{"compound": "β-Si₃N₄", "space_group": "P6₃/m", "system": "started as P63", "method": "PET-OMat-S (machine-learned potential)", "energy relative to the I-43d structure [meV/atom]": -95.34}
{"compound": "GeCSn6", "space_group": "Cm", "method": "r2SCAN", "density [g/cm³]": 5.847, "mean distance to the nearest neighbour [Å]": 2.451, "lattice constant a [Å]": 14.29, "lattice constant b [Å]": 4.290, "lattice constant c [Å]": 7.485, "β of the conventional cell [°]": 99.51}
{"compound": "RuBe₂", "space_group": "P6₃/mmc", "method": "PET-OMat-S (machine-learned potential)", "energy of formation [eV per atom]": -0.34}
{"compound": "simple cubic Se", "system": "at 4.5 GPa", "method": "PBEsol", "remark": "doubtful", "enthalpy relative to the C2/m structure [meV/atom]": 0.320}
{"compound": "ordered CdGe₀.₅Si₀.₅O₃", "space_group": "R3", "method": "PBEsol", "volume [Å³ per atom]": 10.8}
{"compound": "MgCdZn2Te4", "space_group": "P-4m2", "method": "PBE", "remark": "without LO-TO splitting", "top optical phonon [cm⁻¹]": 272}
{"compound": "antifluorite SnMg₂", "expt.": "melting point 1051 K, Debye temperature 340 K (from elastic constants, from measured elastic constants)", "method": "r2SCAN", "melting point [K]": 1139, "Poisson's ratio (Hill average)": 0.189, "longitudinal speed of sound in a polycrystal [km/s]": 5.147, "transverse speed of sound in a polycrystal [km/s]": 3.187, "elastic Debye temperature [K]": 354.9}
{"compound": "Al₂InSb₃", "space_group": "P3m1", "system": "+1.5% uniaxial strain along [1-100]", "method": "GW (G0W0 from PBE)", "calculated band gap [eV]": 0.85}